Calculated properties

With HSE06, we obtain for a (11-20)-oriented Pb₂TeS surface [#166] (10.9 Å thick film) a calculated band gap Eg of 0.6 eV.

With PBEsol, we obtain for N substituting for O (site 1 of 2) in SnSiO4 [C2221] (1 in 16) a M_tot per cell of 1 μB and a max. atomic spin moment ms of 0.565 μB.

Calculations on the (11-20) surface of MgZnO2 [P3m1] (6.5 Å film) with BLYP yield a calculated minimum vertical band gap of 2.339 eV. Experimentally, MgZnO2 (alloy, P63mc) has a band gap of 4.5 eV (film).

With PBE, we obtain for a (001)-oriented Co₂GeS₂Se surface [#4] (11.1 Å thick film) an electron affinity (EA) of 4.9 eV.

Calculations on a neutral P vacancy in Cd2PI [P3m1] (36-atom cell, from the pure elements) with LDA (remark: doubtful: it includes the strain energy of another functional's geometry) yield a ΔEf of 1.0 eV.

Calculations on neutral interstitial F (Fᵢ) in rutile-type vanadium difluoride (+0.5% biaxial strain in the (001) plane, 24-atom supercell) with PBEsol yield a M_tot per cell of 23 μB and a max. atomic spin moment ms of 2.673 μB.

Calculations on LiSbSe₂ [#129] with PBE+D3(BJ) (remark: doubtful: the cell is unstable against strain in DFT) yield an elastic stiffness constant C11 of 96.51 GPa, an elastic stiffness constant C12 of 43.21 GPa, an elastic stiffness constant C13 of 16.21 GPa, an elastic stiffness constant C33 of 65.52 GPa and an elastic stiffness constant C44 of -43.02 GPa.

Calculations on a neutral vacant Ge site (Va_Ge) (site 1 of 3) in W₄Ge₃Si₅ [#8] (36-atom supercell, elemental reference states) with r2SCAN (remark: doubtful: it includes the strain energy of another functional's geometry) yield a ΔEf of 1.5 eV.

With PBE+D3(BJ), we obtain for Bi2Sb2Se3TeS2 [Pm] a calculated band gap Eg of 0.2 eV.

With PBEsol, we obtain for a (110) film of CdO (about 9 Å thick) a lattice parameter along the a axis of 3.587 angstrom, a b-axis lattice constant of 5.073 angstrom, an average nearest-neighbor distance ⟨dNN⟩ of 2.145 angstrom and a thickness t measured between outermost atomic centres of 7.230 angstrom.

With r2SCAN, we obtain for Zr₆CO [#149] an enthalpy of formation of -1.0 eV atom⁻¹.

With PBE+D3, we obtain for a neutral interstitial H atom (Hᵢ) in α-PbO2-type germanium(IV) oxide (24 atoms per supercell) a calculated largest Eg near the Fermi energy of 1.695 eV and a calculated E_LUMO − E_HOMO of 0.000 eV. Experimentally, undoped GeO2 (amorphous) has an optical gap of 5.63 eV.